compound & symmetry & case & experiment & theory & result \\
\hline
B4PAsSb2 & R3m & - & - & GW (G0W0@HSE06) & calculated smallest direct gap 2.152 eV \\
LiTaOsGe & F-43m & - & - & HSE06 & calculated smallest direct gap 2.261 eV \\
AgTlS & P3m1 & on the lattice of KTlS & - & HSE06 & calculated smallest direct gap 1.019 eV \\
BiNbO₄ & I4₁/a & - & BiNbO4 (P-1): optical gap 3.36 eV (at an unstated temperature, by diffuse reflectance, on a polycrystal) & HSE06 & calculated smallest direct gap 4.358 eV \\
Ruddlesden-Popper Ba₂ZrO₄ & I4/mmm & -1% uniaxial strain along [100] & - & DD-RSH-CAM & calculated smallest direct gap 6.080 eV \\
stannite Ag₂ZnSnS₄ & - & - & - & PBEsol+D3(BJ) & calculated smallest direct gap 0.191 eV \\
MoO₃ & P6₃ & -2.4% biaxial strain in the (10-10) plane & MoO3 (orthorhombic alpha-MoO3, Pnma): smallest direct gap 3.2 eV (nanostructure, diffuse reflectance spectroscopy) & HSE06 & calculated smallest direct gap 3.704 eV \\
inverse spinel MgGa₂O₄ & Imma & - & - & MN12-SX & calculated smallest direct gap 4.779 eV \\
LuAu₂GaS₄ & I-4 & - & - & PBEsol+D3(BJ) & calculated smallest direct gap 0.871 eV \\
MgCdZn₂Te₄ & P-4m2 & - & - & LDA & calculated smallest direct gap 0.988 eV \\
Cu₂HgGeS₂Te₂ & C2 & +1% biaxial strain in the (010) plane & - & HISS & calculated smallest direct gap 1.200 eV; energy relative to the unstrained cell 1.102 meV/atom; mean in-plane stress, positive in tension 0.740 GPa \\
Mg3BN3 & P4/mmm & -1.5% biaxial strain in the (001) plane & - & r2SCAN0 & calculated smallest direct gap 2.702 eV; energy relative to the unstrained cell 5.078 meV/atom; mean in-plane stress, positive in tension -5.068 GPa \\
HfZrS4 & P2/m & -1.6% biaxial strain in the (001) plane & - & r2SCANh & calculated smallest direct gap 1.804 eV \\
AgAlSe2 & P3m1 & on the lattice of AgAlS2 & unstrained AgAlSe2 (chalcopyrite, I-42d): band gap 2.55 eV & HSE06 & calculated smallest direct gap 2.554 eV \\
In₃GaAsPSb₂ & Cm & -0.5% biaxial strain in the (001) plane & - & HISS & calculated smallest direct gap 0.526 eV; energy relative to the unstrained cell 0.448 meV/atom; mean in-plane stress, positive in tension -0.519 GPa \\
HfZrN₂O & I4mm & - & - & PBEsol & calculated smallest direct gap 1.997 eV \\
HfPtSe3Te & P3m1 & +0.75% biaxial strain in the (0001) plane & - & HSEsol & calculated smallest direct gap 1.137 eV \\
RbYSnBr6 & P312 & - & - & PBEsol & calculated smallest direct gap 3.380 eV \\
SrPbTe2 & R-3m & on the lattice of SrCaTe2 & - & LDA & calculated smallest direct gap 1.410 eV \\
RbScO₂ & P6₃/mmc & -1% uniaxial strain along [1-100] & - & PBEsol & calculated smallest direct gap 3.833 eV \\
CsScS2 & P63/mmc & -4.5% uniaxial strain along [1-100], other dimensions held & - & rVV10 & calculated smallest direct gap 2.200 eV \\
LiAuC2 & P-6m2 & - & - & HSEsol & calculated smallest direct gap 2.403 eV \\
HgSc₂Se₄ & P-42m & - & - & LDA & calculated smallest direct gap 1.168 eV \\
InGa₃As₄ & Pm & - & In0.25Ga0.75As (alloy, F-43m): band gap 1.18 eV (film, strained on GaAs, optical measurement) & revPBE0 & calculated smallest direct gap 1.507 eV \\